First-principles data

According to DFT-r2SCAN, Pd2Al13 in P-1 has an intermediate-to-maximum principal plasma frequency ratio of 0.89, an integrated solar absorptance A$_{sol}$ of an optically flat surface of 18 %, a daylight transmittance at a film thickness of 10 nm of 11 %, a localised surface plasmon Q factor (−ε$_1$/ε$_2$) for 633 nm light of 0.98, an optical reflectance for 633 nm light of 79 % and a reflectivity difference ΔR between polarisations at λ = 633 nm of 7 points.
According to DFT-r2SCAN, double perovskite MgO6Sr2U has a rigidity modulus of 58 GPa and a Young's modulus of elasticity of 149 GPa.
At the DFT-r2SCAN level, InAl$_2$F$_9$ in P321 shows a r2SCAN-BTE phonon thermal conductivity at room temperature, maximised over all directions of 5.20 W m-1 K-1.
At the DFT-r2SCAN level, B20 FeGe in P213 shows an atomic volume of 13 Å3/atom. Measurements on it find a volume of 12.89 Å³/atom (diffraction).
According to DFT-r2SCAN, the CsGeB$_3$O$_7$(120) surface in Pna2$_1$ has a surface energy γ of 0.5 J/m^2.
According to DFT-HSE06, beta-HgS has an atomic volume of 26 Å3/atom. In experiments on it, the volume is 25.05 Å³/atom (diffraction).
At the DFT-r2SCAN level, the InTi$_3$N$_2$(10-10) surface in P6$_3$/mmc shows a surface energy γ of 1.6 J/m^2.
According to r2SCAN+rVV10, NbSeS in P-3m1 has a lowest of the three principal plasma energies of 1.18 eV, an intermediate-to-maximum principal plasma frequency ratio of 1, an integrated solar absorptance A$_{sol}$ of an optically flat surface of 67 %, a daylight transmittance at a film thickness of 10 nm of 49 %, a localised surface plasmon Q factor (−ε$_1$/ε$_2$) for 633 nm light of 0.00 and an optical reflectance for 633 nm light of 31 %.
According to r2SCAN+rVV10, BiGeTe$_3$ in R-3 has a bulk modulus K of 24 GPa.
At the GW (G₀W₀@HSE06) level, HfSe$_3$ in P2$_1$/m (start: HSE06) shows a calculated electronic band gap of 1.0 eV. Experiment gives it a band gap of 1.02 eV.
At the HSE06+D3 level, Zn(OH)Cl in P63mc shows an E$_f$ of -1.3 eV per atom.
According to r2SCAN with the gap of HSE06, with independent particles, Tl3GeTe3 in P-1 has a film k at 365 nm of 2.33 and a n$_{film}$(365 nm) of 3.53.
According to DFT-HSE06, LiNbO$_2$ in P6$_3$/mmc has a calculated smallest valence-to-conduction band separation at the same k-point of 2.41 eV.
At the r2SCAN+rVV10 level, KCuZrS$_3$ in Cmcm shows a net spin moment of 0.0 μB per atom.
According to r2SCAN+rVV10, ordered Bi$_2$Te$_{1.5}$S$_{1.5}$ in R3m has a lowest optical phonon frequency ω$_{opt}$(Γ) of 14 1/cm, a wavenumber of the highest vibrational mode at the Brillouin zone center with TO–LO splitting of 239 1/cm and an out-of-plane static relative permittivity ε$_r$ of 15.31.
At the DFT-PBEsol level, ordered Zr$_{4.5}$Ti$_{0.5}$In in Pmmm shows an E$_f$ of -0.1 eV per atom.